Q: What does DFT (PBEsol) give for intermetallic La2AuAgAl6 [P4mm] (-2% strain applied along the [010] axis)?
A: The near-Fermi-level density of states (DOS, window half-width ≈ 0.2 eV) is 0.257 states/eV per atom, the E_strain is 3.134 meV atom⁻¹ and the longitudinal stress in uniaxial tension (+) or compression (−) is -2.529 GPa.

Measurements on unstrained TiO2 (Pbca) find a volume of 10.72 Å³/atom (diffraction).
Q: What does GFN1-xTB (tight binding) give for brookite (TiO2) (biaxial ε_∥ = -4.5%, (001) plane)?
A: The V/N is 9.1 Å³/atom.

Q: What does DFT (r2SCAN) give for InBNSb [P3m1] (+1.2% biaxial strain in the (0001) plane)?
A: The lowest optical phonon frequency at Γ (imaginary shown as negative) is 65.82 cm-1.

Task: estimate the PBE0@PBE result for K4HgP2 [R-3m].
Answer: calculated band gap 2.32 eV

Q: What does SevenNet-l3i5 (machine-learned potential) give for NbSiO4 [Cmmm]?
A: The compression modulus is 264 GPa.

Task: estimate the DFT (PBE) result for Ag4CuAuIn2 [Pmm2].
Answer: lowest optical phonon frequency at Γ (imaginary shown as negative) 53.00 cm-1

Task: estimate the PET-OMat-S (machine-learned potential) result for L10 NiFe (biaxial ε_∥ = -4.5%, (001) plane) (remark: without LO-TO splitting).
Answer: highest-frequency Γ mode without LO–TO splitting 310 cm-1

Q: What does HSE06@PBE give for SiCO4 [P2_1]?
A: The calculated band gap is 8.47 eV.

Task: estimate the LAK result for TaRu3 [Pm-3m] (+1% uniaxial strain along [110]).
Answer: V/N 15.2 Å³/atom

Q: What does PET-OMAD-S (machine-learned potential) give for lead silicide (PbSi9) [I-4] (applied [110]–[001] shear of +5.4%)?
A: The E_strain is 10.63 meV atom⁻¹ and the shear stress is 2.924 GPa.

Task: estimate the DFT (PBE) result for bismuth aluminum oxide (BiAlO3) [R3m].
Answer: V/N 11.5 Å³/atom

Task: estimate the DFT (PBE) result for MnFePt3Ni3 [P4mm].
Answer: near-Fermi-level density of states (DOS, window half-width ≈ 0.2 eV) 0.716 states/eV per atom, spin polarisation near the Fermi level -36.14 % and largest on-site spin moment 3.430 Bohr magnetons

Task: estimate the vdW-DF-cx result for intermetallic W4Pt3 [I4mm].
Answer: calculated band gap 0.00 eV

Task: estimate the PET-OMAD-S (machine-learned potential) result for Al2NP [R3m] (remark: without LO-TO splitting).
Answer: highest-frequency Γ mode without LO–TO splitting 647 cm-1

Task: estimate the DFT (PBE) result for indium aluminum nitride (In2AlN3) [P3m1].
Answer: formation energy -0.42 eV atom⁻¹

Q: What does PET-OMAD-S (machine-learned potential) give for Hf2ZrN2 [R-3m]?
A: The lowest optical phonon frequency at Γ (imaginary shown as negative) is 86.22 cm-1.

Q: What does HSE06@PBE give for monoclinic CsHSO4 ((100) plane strained biaxially by -1.5%, remaining dimensions unchanged)?
A: The calculated band gap is 7.31 eV.

Task: estimate the DFT (PBEsol) result for PtPdTe2Se2 [Pm] (+1.2% strain applied along the [010] axis).
Answer: unit cell dimension a 4.883 angstrom, length of lattice vector b 3.956 angstrom, c-axis length 6.745 angstrom, density 9.110 g/cm³, mean nearest-neighbor separation 2.590 angstrom and shortest Pd–neighbor distance in the first coordination shell 2.574 angstrom

Task: estimate the vdW-DF-cx result for thallium aluminum antimonide (TlAlSb2) [P-4m2].
Answer: compression modulus 42 GPa

Q: What does DFT (PBEsol) give for TiSi3O8 [P3m1] (-1.2% strain applied along the [1-100] axis)?
A: The average transverse strain is 0.414 %.

Task: estimate the HSEsol result for SiSn [Imm2] (biaxial ε_∥ = -1.2%, (001) plane).
Answer: calculated band gap 0.30 eV

Q: What does GLLB-SC give for magnesium zinc oxide (Mg2ZnO3) [I4/mmm] (biaxial ε_∥ = +1.6%, (001) plane)?
A: The calculated band gap is 4.58 eV.

As measured, Si3N4 (amorphous) has an electron mass of 0.5 m_e (film, approximate value).
Task: estimate the PBEsol+D3(BJ) result for β-Si3N4 [P63/m] (-2% uniaxial strain along [1-100]).
Answer: average electron effective mass 0.49 m_e

Q: What does MACE-MPA-0 (machine-learned potential) give for intermetallic GaIn2 [I4/mmm]?
A: The V/N is 24.5 Å³/atom.

As measured, MnSi (B20, P213) has a saturation moment per atom of 0.2 μB (spontaneous moment per Mn; helimagnetic in zero field).
Q: What does DFT-LDA give for MnSi [P63/mmc] (started as NiAs type)?
A: The magnetic moment is 0.00 μ_B/atom.

Task: estimate the HSE06@PBE result for ZrI4 [P2/c].
Answer: calculated band gap 2.82 eV

Q: What does GFN1-xTB (tight binding) give for GeSi5N8 [I-4] ((001) plane strained biaxially by +1.6%, remaining dimensions unchanged)?
A: The calculated minimum direct band gap is 3.477 eV.

Task: estimate the DFT (PBEsol) result for a 2D form of Cd2SSe.
Answer: calculated minimum direct band gap 1.718 eV

Q: What does PBE+D3(BJ) give for InGa3Se2S2 [P3m1]?
A: The lowest optical phonon frequency at Γ (imaginary shown as negative) is 20.01 cm-1.

Q: What does DFT (PBE) give for potassium lanthanum hafnium sulfide (KLaHf2S6) [P4/mmm]?
A: The m_h* (harmonic average over directions) is 0.731 m_e.

Q: What does DFT (PBEsol) give for magnesium zinc oxide (MgZnO2) [P3m1] (biaxial ε_∥ = -3%, (0001) plane) (remark: without LO-TO splitting)?
A: The highest-frequency Γ mode without LO–TO splitting is 562 cm-1.

Task: estimate the DFT-LDA result for a 2D form of In2SeS (in-plane strain: -1.2%, biaxial) (remark: doubtful).
Answer: E_vac − E_VBM 6.42 eV